With r²SCAN+U, we obtain for Ca3LaCr2Ti2O12 (P1, triclinic) a calculated optical absorption edge minus bandgap of 0.05 eV, an optical birefringence at 589 nm of 0.162 and a refractive index at 589 nm of 2.40.
Calculations on SrAg2Sn2(112) (I4/mmm, tetragonal) with r²SCAN+rVV10 yield a surface formation energy of 0.84 J m-2.
Calculations on the (14-50) surface of Ag6Cd (R-3) with DFT (r2SCAN) yield a surface formation energy of 0.89 J m-2.
Calculations on Li3Mn3Ti2O10 (P-1, triclinic) with r²SCAN+U with the gap of HSE06, with independent particles yield an imaginary refractive index k of the film at 365 nm of 0.00 and an optical constant n of the film at a wavelength of 365 nm of 2.27.
With Boltzmann equation in r²SCAN+rVV10, we obtain for ordered InSb0.5As0.5 (I-42d, tetragonal) a Wigner coherence term as a fraction of the total lattice thermal conductivity at 300 K (r2SCAN, Boltzmann transport) of 1.21 % and a ⟨Γ/ω⟩ (phonon BTE, r2SCAN, 300 K) of 1.24 %.
With DFT (r2SCAN), we obtain for Mg4Al3 (P6/mmm, hexagonal) a r2SCAN pairing gap variation over the Fermi surface, with spin-orbit correction if any of 30 %, a clean-limit London penetration depth (r2SCAN, with any spin-orbit correction) of 30 nm, a clean-limit coherence length (r2SCAN, with any SOC correction) of 591 nm, an electron–phonon coupling constant times mean square phonon energy of 256.9 meV² and a logarithmic moment ω_log of the Eliashberg spectral function at the r2SCAN level, after any spin-orbit correction of 17.7 meV.
With DFT (r2SCAN), we obtain for Cd3BeTe4(310) (P-43m, cubic) (remark: perhaps lowered by a distortion) a surface formation energy of 0.39 J m-2.
With r²SCAN+rVV10, we obtain for ordered Ga0.5Al0.5N (Pna2_1, orthorhombic) a calculated Kane energy at the minimum direct band gap of 4.22 eV.
Experimentally, CaB2O4 (Pccn) has a volume of 10.35 Å³/atom (diffraction). With r²SCAN+U, we obtain for calcium metaborate (P2_1/c, monoclinic) a cell volume per atom of 9.0 Å³/atom.
Calculations on MgHgZn2S4 (I-42m) with hybrid DFT (HSE06) yield a calculated direct gap Eg^dir of 2.68 eV.
With isotropic Eliashberg theory in r²SCAN, we obtain for Y4ZrN5 (I4/mmm, tetragonal) an isotropic Eliashberg Tc of 0.6 K.
With DFT (r2SCAN), we obtain for LaIr2Al2(111) (P4/nmm, tetragonal) a work function Φ of 3.60 eV.
With DFT (r2SCAN), we obtain for stannite Ag2CdGeSe4 (I-42m) a cell volume per atom of 26.4 Å³/atom.
Calculations on Mg3ZnTe4 (I-42m) (temperature: 300) with Boltzmann equation in r²SCAN+rVV10 yield an average κ_lat (r2SCAN+vdW, 300 K) of 11.09 W/m-K, a 300 K lattice thermal conductivity (LTC) in the lowest-κ direction from r2SCAN Boltzmann transport calculations of 10.94 W/m-K, an anisotropy factor κ_lat(max)/κ_lat(min) at T = 300 K from the BTE with the r2SCAN meta-GGA of 1.02, a ⟨Γ/ω⟩ (phonon BTE, r2SCAN, 300 K) of 0.96 % and a Wigner coherence term as a fraction of the total lattice thermal conductivity at 300 K (r2SCAN, Boltzmann transport) of 0.86 %.
Calculations on NaFe2Mo2O8(OH)·H2O (Cm) with DFT (r2SCAN) yield a TDDFT absorption depth at 30.4 nm of 17.5 nm, a TDDFT absorption depth at 58.4 nm of 9.9 nm, a TDDFT reflectance at 30.4 nm of 0.55 % and a TDDFT reflectance at 58.4 nm of 5.9 %.
With derived from AMSET without the carriers' screening of phonons (r²SCAN's bands fitted to HSE06's, with spin-orbit coupling), and from the phonons' Boltzmann equation (r²SCAN), we obtain for half-Heusler TiPdSn (F-43m, cubic) a maximum n-type thermoelectric figure of merit at 600 K (κL scaled from 300 K) of 0.436.
With hybrid DFT (HSE06), we obtain for ordered CsIn0.5Al0.5F3 (Fm-3m, cubic) a calculated direct gap Eg^dir of 5.79 eV, a crystallographic density Dx of 4.60 g/cm^3 and a signed distance to the hull of all other phases (positive above) of 45 meV per atom.
With DFT (r2SCAN), we obtain for Mn3Co(100) (Cmcm, orthorhombic) a surface formation energy of 1.98 J m-2.
Calculations on Nb5Ga3 (I4/mcm, tetragonal) with revTPSS yield a crystallographic density Dx of 8.45 g/cm^3 and a DOS at EF of 0.58 per eV per atom.
With DFT (PBEsol), we obtain for Ba2PtIn3 (Cm) a resistivity of a square wire of width 8 nm at 300 K of 74.5 uOhm cm.
Calculations on Ti3GeO8 (C222, orthorhombic) with MPB, on r²SCAN with the gap of HSE06 yield a min. wavelength for anomalous dispersion (negative β2) in a waveguide of 652 nm.
With Meep, on r²SCAN, we obtain for V2CAs MAX phase a WGP ER (λ = 193 nm) of 22.2 dB and a wire-grid polarizer transmittance at 193 nm of 31 %.
With DFT (PBEsol), we obtain for La2Te (R-3m) a crystallographic density Dx of 6.11 g/cm^3, a signed distance to the hull of all other phases (positive above) of 253 meV per atom and a DOS at EF of 0.90 per eV per atom.
With hybrid DFT (HSE06), we obtain for orthorhombic tantalum(V) nitride a maximum directional lattice thermal conductivity κ_lat at T = 300 K (BTE with HSE06 force constants) of 17.88 W/m-K.
Calculations on CdSc2O4 (Fd-3m, cubic) with full matrix elements in PBEsol, on HSE06's bands yield a μn computed using full matrix elements of 190 cm²/(V s).
Calculations on Ag2MgGeO4 (I-4, tetragonal) with AMSET without the carriers' screening of phonons (r²SCAN's bands fitted to HSE06's, with spin-orbit coupling) yield a Fröhlich scattering fraction for electrons in the impurity-free crystal at 600 K of 94 %, a best-to-worst-axis S²σ ratio at 600 K from AMSET, at the electron concentration that maximizes the best-axis S²σ of 1.1, a peak n-type thermoelectric power factor S²σ at 600 K along the most favorable axis, from AMSET of 2.2 μW/(cm K²), an AMSET n-type conductivity at 600 K for n = 10¹⁹ cm⁻³ of 25 S/cm and an AMSET carrier mobility at an n-type doping level of 10¹⁹ cm⁻³ and T = 600 K of 16 cm²/(V s).
Calculations on Hf4GaC2 (P6_3/mmc, hexagonal) with DFT (r2SCAN) yield a formation energy of -0.81 eV atom⁻¹.
Calculations on LaAsO4 (I41/amd) with DFT (r2SCAN) yield a shear modulus of 37 GPa and an elastic modulus (E) of 100 GPa.
With Boltzmann equation in r²SCAN, we obtain for ordered Mg0.75Zn0.25Se (Pmn2_1, orthorhombic) (temperature: 300) a κl,avg (300 K, phonon BTE, r2SCAN) of 12.33 W/m-K, a minimum over directions of the r2SCAN lattice thermal conductivity (LTC) at 300 K of 12.21 W/m-K, an anisotropy factor κ_lat(max)/κ_lat(min) at T = 300 K from the BTE with the r2SCAN meta-GGA of 1.02, a ⟨Γ/ω⟩ (phonon BTE, r2SCAN, 300 K) of 0.80 % and a Wigner coherence term as a fraction of the total lattice thermal conductivity at 300 K (r2SCAN, Boltzmann transport) of 1.07 %.
In experiments on CaTa2O6 (phase not stated), the static permittivity is 21.2 (ceramic, microwave frequency). Calculations on aeschynite-type calcium metatantalate with r²SCANh yield a low-frequency dielectric constant of 38.6.
Calculations on Li2BaMnV2O8 (P-3, trigonal) with r²SCAN+U yield a phonon mean free path at 50% cumulative lattice thermal conductivity at 300 K (BTE, r2SCAN+U) of 22.5 nm and a four-phonon contribution to the total scattering rate of heat-carrying phonons at 300 K (BTE, r2SCAN+U) of 9.0 %.
Calculations on Ga5As3S3 (Pmm2, orthorhombic) with r²SCAN+rVV10 yield a cell volume per atom of 22.5 Å³/atom.